Task: estimate the r²SCAN result for ordered Ga₀.₄Al₀.₆P₀.₈As₀.₂ (Cm, no. 8).
Answer: calculated band gap E_g 1.85 eV

Experimentally, ScPO4 (I41/amd) has an optical gap of 7.5 eV (powder, exciton peak in VUV luminescence excitation spectrum).
Task: estimate the r²SCAN result for scandium phosphate (I4̄, no. 82).
Answer: calculated band gap E_g 5.79 eV

Task: estimate the DFT-LDA result for the (110) surface of germanium (Ia3̄, no. 206) (9.7 Å slab, dangling bonds saturated with H) (remark: doubtful: the gap is so narrow that the bands may be crossed or inverted).
Answer: calculated band gap E_g 0.07 eV

Measurements on SnSSe (alloy, P-3m1) find a band gap of 1.59 eV (nanostructure, diffuse reflectance).
Q: What does r2SCAN+rVV10 give for a 2D form of SnSSe (C2/m, no. 12) (2L)?
A: The calculated band gap E_g is 1.11 eV.

Q: What does HSE give for SrCaAsBr (P4/mmm, no. 123)?
A: The calculated band gap E_g is 0.41 eV.

Task: estimate the HSE06@PBE result for the (001) surface of Li₂HOI (Pnma, no. 62) (9.7 Å thick film).
Answer: calculated band gap E_g 4.78 eV

Q: What does GGA-PBE give for the (010) surface of Zn5S2SeTe2 (Imm2) (8.2 Å film)?
A: The calculated band gap E_g is 1.42 eV.

Task: estimate the r²SCAN result for the (112̄0) surface of Ti₂CoCuSb₂ (R3m, no. 160) (8.4 Å thick film).
Answer: calculated band gap E_g 0.00 eV

Q: What does RPBE give for ordered Ge₀.₅Si₂.₅N₄ (Pm, no. 6)?
A: The calculated band gap E_g is 4.02 eV.

Task: estimate the revPBE result for the (010) surface of TiNbAl₄ (Amm2, no. 38) (7.8 Å thick film).
Answer: calculated band gap E_g 0.00 eV

Task: estimate the PW91 result for the (110) surface of CuAu-type MgIn (9.3 Å thick film).
Answer: calculated band gap E_g 0.00 eV

Q: What does GGA-PBE give for a (110) thin film of mercury telluride (approx. thickness 14 Å, Se instead of the outermost Te) (remark: doubtful: the gap is so narrow that the bands may be crossed or inverted)?
A: The calculated band gap E_g is 0.13 eV.